{"compound": "Nb3NiAl2C", "space_group": "Fd-3m", "method": "DFT-PBE", "lattice constant a [Å]": 11.70}
{"compound": "copper peroxide", "space_group": "Cmcm, orthorhombic", "system": "at 20 GPa", "method": "rev-vdW-DF2", "remark": "doubtful", "lattice constant a [Å]": 2.857, "lattice constant c [Å]": 3.854, "mean distance to the nearest neighbour [Å]": 1.906}
{"compound": "Mn2CaO3", "space_group": "P21/m, monoclinic", "method": "PBE+U", "lattice constant a [Å]": 3.174, "lattice constant b [Å]": 9.287, "lattice constant c [Å]": 5.916, "β of the conventional cell [°]": 90.60}
{"compound": "TiNb2TaC4", "space_group": "P2/m", "system": "+1.2% uniaxial strain along [010]", "method": "DFT (r2SCAN)", "lattice constant a [Å]": 5.423, "lattice constant b [Å]": 3.177, "lattice constant c [Å]": 5.434, "density [g/cm³]": 8.710, "mean distance to the nearest neighbour [Å]": 2.209, "shortest distance from Ti to its first shell of neighbours [Å]": 2.195}
{"compound": "CaFCl", "space_group": "P63/mmc", "system": "+2% biaxial strain in the (11-20) plane", "method": "DFT-PBE", "lattice constant a [Å]": 3.966, "lattice constant c [Å]": 8.582, "density [g/cm³]": 2.743, "mean distance to the nearest neighbour [Å]": 2.531, "shortest distance from Cl to its first shell of neighbours [Å]": 3.067, "longest distance from Cl to its first shell of neighbours [Å]": 3.232}
{"compound": "SnTi2Ba3O9", "space_group": "Cmmm, orthorhombic", "method": "DFT-PBE", "lattice constant a [Å]": 5.751, "lattice constant b [Å]": 17.25, "lattice constant c [Å]": 4.083, "density [g/cm³]": 6.317, "mean distance to the nearest neighbour [Å]": 2.167}
{"compound": "In2TeS", "space_group": "Fmmm", "method": "DFT (r2SCAN)", "lattice constant a [Å]": 6.984, "lattice constant b [Å]": 11.74, "lattice constant c [Å]": 11.77, "density [g/cm³]": 5.355, "mean distance to the nearest neighbour [Å]": 2.829, "shortest distance from Te to its first shell of neighbours [Å]": 2.816}
{"compound": "SbTe4", "space_group": "P4/mcc, tetragonal", "method": "DFT-PBE", "lattice constant a [Å]": 6.474, "lattice constant c [Å]": 8.073, "density [g/cm³]": 6.205, "mean distance to the nearest neighbour [Å]": 2.933, "shortest distance from Te to its first shell of neighbours [Å]": 2.856, "longest distance from Te to its first shell of neighbours [Å]": 2.856}
{"compound": "Ni3Co", "space_group": "R-3m, rhombohedral", "system": "+3% biaxial strain in the (0001) plane", "method": "DFT-PBEsol", "lattice constant a [Å]": 2.518, "lattice constant c [Å]": 23.67, "density [g/cm³]": 9.005, "mean distance to the nearest neighbour [Å]": 2.445, "shortest distance from Ni to its first shell of neighbours [Å]": 2.440, "longest distance from Ni to its first shell of neighbours [Å]": 2.518}
{"compound": "Ge2Si3", "space_group": "R3m, rhombohedral", "method": "DFT-PBEsol", "lattice constant a [Å]": 3.905, "lattice constant c [Å]": 47.80, "density [g/cm³]": 3.623, "mean distance to the nearest neighbour [Å]": 2.378, "shortest distance from Ge to its first shell of neighbours [Å]": 2.392, "longest distance from Ge to its first shell of neighbours [Å]": 2.450}
{"compound": "CuMg2GeO4", "space_group": "Cm, monoclinic", "system": "+1.5% uniaxial strain along [001]", "method": "rev-vdW-DF2", "lattice constant a [Å]": 4.252, "lattice constant b [Å]": 4.177, "lattice constant c [Å]": 9.689, "density [g/cm³]": 4.920, "mean distance to the nearest neighbour [Å]": 2.029, "shortest distance from Mg to its first shell of neighbours [Å]": 2.022}
{"compound": "ReNbGe2Si2", "space_group": "Cm, monoclinic", "system": "-1% biaxial strain in the (001) plane", "method": "DFT-PBEsol", "lattice constant a [Å]": 8.631, "lattice constant b [Å]": 3.219, "lattice constant c [Å]": 6.587, "density [g/cm³]": 9.389, "mean distance to the nearest neighbour [Å]": 2.627, "shortest distance from Ge to its first shell of neighbours [Å]": 2.629}
{"compound": "TaNbN2", "space_group": "Imm2", "system": "+0.8% biaxial strain in the (001) plane", "method": "DFT-PBEsol", "lattice constant a [Å]": 2.953, "lattice constant b [Å]": 5.776, "lattice constant c [Å]": 5.051, "density [g/cm³]": 11.64, "mean distance to the nearest neighbour [Å]": 2.219, "shortest distance from Nb to its first shell of neighbours [Å]": 2.219}
{"compound": "LiNaI2O6", "space_group": "Pc, monoclinic", "method": "DFT-PBEsol", "lattice constant a [Å]": 5.538, "lattice constant b [Å]": 10.28, "lattice constant c [Å]": 7.835, "density [g/cm³]": 3.748, "mean distance to the nearest neighbour [Å]": 1.876, "β of the conventional cell [°]": 131.0}
{"compound": "3R-calcium disilicide", "system": "-2.4% biaxial strain in the (0001) plane", "experiment": "unstrained CaSi2 (3-layer polytype, R-3m): a = 3.825, c = 15.882 Å (powder X-ray diffraction); unstrained CaSi2 (C12, R-3m): density 2.5 g/cm³", "method": "DFT-PBEsol", "lattice constant a [Å]": 3.718, "lattice constant c [Å]": 15.82, "density [g/cm³]": 2.532, "mean distance to the nearest neighbour [Å]": 2.587, "shortest distance from Si to its first shell of neighbours [Å]": 2.364, "longest distance from Si to its first shell of neighbours [Å]": 2.364}
{"compound": "NbZrHf2O8", "space_group": "Amm2, orthorhombic", "system": "+1% biaxial strain in the (010) plane", "method": "DFT-PBEsol", "lattice constant a [Å]": 3.592, "lattice constant b [Å]": 7.055, "lattice constant c [Å]": 10.31, "density [g/cm³]": 8.508, "mean distance to the nearest neighbour [Å]": 2.047, "shortest distance from Nb to its first shell of neighbours [Å]": 2.025}
{"compound": "SnCu2Ir", "space_group": "R3m, rhombohedral", "system": "at 2.5 GPa", "method": "DFT (r2SCAN)", "lattice constant a [Å]": 4.288, "lattice constant c [Å]": 21.45, "density [g/cm³]": 12.78, "mean distance to the nearest neighbour [Å]": 2.582, "mean distance from the Sn site to its first shell of neighbours [Å]": 2.745}
{"compound": "NbRu3O8", "space_group": "Cmmm", "method": "DFT-PBE", "lattice constant a [Å]": 6.675, "lattice constant b [Å]": 6.779, "lattice constant c [Å]": 5.803, "density [g/cm³]": 6.629, "mean distance to the nearest neighbour [Å]": 1.965, "shortest distance from Ru to its first shell of neighbours [Å]": 1.889}
{"compound": "MoWTi2S8", "space_group": "P3m1, trigonal", "method": "rev-vdW-DF2", "lattice constant a [Å]": 3.237, "lattice constant c [Å]": 24.31, "density [g/cm³]": 4.757, "mean distance to the nearest neighbour [Å]": 2.420, "shortest distance from S to its first shell of neighbours [Å]": 2.410, "longest distance from S to its first shell of neighbours [Å]": 2.430}
{"compound": "AlCuCo", "space_group": "Pm, monoclinic", "method": "DFT-PBE", "lattice constant a [Å]": 4.758, "lattice constant b [Å]": 4.904, "lattice constant c [Å]": 6.426, "density [g/cm³]": 6.689, "mean distance to the nearest neighbour [Å]": 2.400, "β of the conventional cell [°]": 98.19}
{"compound": "Au3Sb", "space_group": "Pmm2, orthorhombic", "method": "DFT-PBEsol", "lattice constant a [Å]": 3.413, "lattice constant b [Å]": 4.551, "lattice constant c [Å]": 4.918, "density [g/cm³]": 15.49, "mean distance to the nearest neighbour [Å]": 2.893, "shortest distance from Au to another atom [Å]": 2.886}
{"compound": "rhombohedral barium titanate", "experiment": "a = 5.657, c = 6.957 Å (diffraction); BaTiO3 (phase not stated): density 5.9 g/cm³ (described as isotropic)", "method": "DFT-PBEsol", "lattice constant a [Å]": 5.649, "lattice constant c [Å]": 6.945, "density [g/cm³]": 6.052, "mean distance to the nearest neighbour [Å]": 2.058, "shortest distance from Ba to its first shell of neighbours [Å]": 2.766, "longest distance from Ba to its first shell of neighbours [Å]": 2.899}
{"compound": "NbTaO5", "space_group": "Pmn21, orthorhombic", "system": "+1.6% biaxial strain in the (001) plane", "method": "DFT-PBE", "lattice constant a [Å]": 3.922, "lattice constant b [Å]": 4.014, "lattice constant c [Å]": 12.89, "density [g/cm³]": 5.791, "mean distance to the nearest neighbour [Å]": 1.883, "shortest distance from Ta to its first shell of neighbours [Å]": 1.836}
{"compound": "Y2Fe17C2", "space_group": "C2/m", "method": "DFT-PBE", "lattice constant a [Å]": 9.630, "lattice constant b [Å]": 8.564, "lattice constant c [Å]": 6.475, "β of the conventional cell [°]": 98.70}
{"compound": "Nb2Zr3HfN6", "space_group": "P3m1, trigonal", "system": "-0.5% biaxial strain in the (0001) plane", "method": "DFT-PBEsol", "lattice constant a [Å]": 3.163, "lattice constant c [Å]": 15.54, "density [g/cm³]": 8.904, "mean distance to the nearest neighbour [Å]": 2.229, "shortest distance from Hf to its first shell of neighbours [Å]": 2.226, "longest distance from Hf to its first shell of neighbours [Å]": 2.228}
{"compound": "AlB2-type TaB2", "space_group": "P6/mmm", "experiment": "a = 3.078, c = 3.265 Å (AlB2 type), density 12.54 g/cm³ (hexagonal, theoretical density from lattice)", "method": "DFT-PBE", "lattice constant a [Å]": 3.101, "lattice constant c [Å]": 3.326, "density [g/cm³]": 12.14, "mean distance to the nearest neighbour [Å]": 2.008}
{"compound": "Al3GaN4", "space_group": "Cm, monoclinic", "system": "-0.5% biaxial strain in the (001) plane", "method": "DFT-PBEsol", "lattice constant a [Å]": 11.39, "lattice constant b [Å]": 3.115, "lattice constant c [Å]": 5.425, "density [g/cm³]": 4.040, "mean distance to the nearest neighbour [Å]": 1.893, "shortest distance from Ga to its first shell of neighbours [Å]": 1.929}
{"compound": "Mo2SeTe3", "space_group": "P3m1, trigonal", "system": "-1% uniaxial strain along [11-20]", "method": "PBE+D3(BJ)", "lattice constant a [Å]": 3.437, "lattice constant c [Å]": 13.48, "density [g/cm³]": 7.920, "mean distance to the nearest neighbour [Å]": 2.652, "shortest distance from Te to its first shell of neighbours [Å]": 2.701, "longest distance from Te to its first shell of neighbours [Å]": 2.720}
{"compound": "ZnMgGe2O6", "space_group": "R3, rhombohedral", "system": "-1% biaxial strain in the (0001) plane", "method": "DFT-PBEsol", "lattice constant a [Å]": 4.920, "lattice constant c [Å]": 13.92, "density [g/cm³]": 5.648, "mean distance to the nearest neighbour [Å]": 1.893, "shortest distance from Zn to its first shell of neighbours [Å]": 1.982, "longest distance from Zn to its first shell of neighbours [Å]": 1.982}
{"compound": "indium antimonide-I", "experiment": "a = 6.479 Å (zincblende), density 5.78 g/cm³ (300 K)", "method": "DFT-PBE", "lattice constant a [Å]": 6.636, "density [g/cm³]": 5.378, "mean distance to the nearest neighbour [Å]": 2.873, "shortest distance from In to another atom [Å]": 2.873}
{"compound": "CsAu", "space_group": "Pm-3m", "experiment": "a = 4.258 Å (293 K, diffraction), density 7.065 g/cm³ (CsCl type)", "method": "DFT-PBEsol", "lattice constant a [Å]": 4.173, "density [g/cm³]": 7.539, "mean distance to the nearest neighbour [Å]": 3.614}
{"compound": "In2PSb", "space_group": "R3m, rhombohedral", "system": "at 8 GPa", "method": "DFT-PBE", "lattice constant a [Å]": 4.247, "lattice constant c [Å]": 21.04, "density [g/cm³]": 5.796, "mean distance to the nearest neighbour [Å]": 2.550, "shortest distance from P to its first shell of neighbours [Å]": 2.482, "longest distance from P to its first shell of neighbours [Å]": 2.547}